Simulation summary

According to EAM (force field), the Ag-Cu compound AgCu₈ [P-31m] (+1% uniaxial strain along [1-100]) has a volume per atom of 12.6 Å^3/atom.
At the GGA-PBEsol level, CsMnSb (cesium manganese antimonide) [P4/nmm] shows a lattice parameter a of 4.559 Å, a lattice constant c of 9.121 Å, a mass per unit volume of 5.423 g/cm3 and a mean distance to the closest neighbouring atom of 3.026 Å. Experiment gives it a = 4.762 Å (powder, 10 K, neutron diffraction).
According to r2SCAN meta-GGA, In₂SnN (indium tin nitride) [P6₃/mmc] has a mass per unit volume of 7.470 g/cm3, a mean distance to the closest neighbouring atom of 2.618 Å, a lattice parameter a of 3.373 Å, a lattice constant c of 16.35 Å and an average nearest-neighbor distance at the 3-coordinate In site of 2.372 Å.
According to GFN1-xTB (tight binding), AsB₄P₂Sb [P3m1] has a lowest ω_opt(Γ) (< 0 if imaginary) of 83.68 cm^-1.
According to SevenNet-l3i5 (machine-learned potential), Ca₂F₂Se [P-3m1] (on the lattice of Ca2SF2) has an elastic stiffness c44 of 42.74 GPa, a ν_VRH of 0.303, a polycrystalline longitudinal sound velocity of 5.764 km/s, a polycrystalline transverse sound velocity of 3.065 km/s and a Debye temperature from elastic wave velocities of 391.4 K.
According to r2SCAN+D3(BJ), C₂₈H₁₄O₆ [P2₁/c] (at 4 GPa) has an orientationally averaged effective hole mass (harmonic average) of 1.797 m_0.
According to HISS, the Ba-Cu-Sn-Bi compound Ba₂Cu₄Sn₃Bi [P-4m2] (on the lattice of Ba2Pd4Sn3Bi) has a mean density of states in a window of roughly ±0.2 eV centred on EF of 0.413 states/eV per atom.
According to GGA-PBEsol, LaTlS2 [Imma] has a volume per atom of 27.0 Å^3/atom.
At the GGA-PBEsol level, the Ag-Zn compound Ag₅Zn₃ [P2/m] shows a lowest ω_opt(Γ) (< 0 if imaginary) of 51.99 cm^-1.
At the GGA-PBEsol level, the Ti-Co-Ni-Al compound Ti₂Co₃Ni₂Al₃ [P4mm] shows a volume per atom of 12.0 Å^3/atom.
According to PET-OMat-S (machine-learned potential), pseudocubic Si3P4 [P-43m] has an isotropic shear modulus μ (Hill approximation) of 56.78 GPa, an aggregate Young's modulus Y (VRH) of 134.5 GPa, an elastic stiffness c11 of 121.6 GPa, an elastic stiffness c12 of 45.73 GPa, an elastic stiffness c44 of 74.40 GPa and a ν_VRH of 0.184.
At the DFT-LDA level, C₆H₆N₂O₂Se [P-1] shows an orientationally averaged effective hole mass (harmonic average) of 3.097 m_0.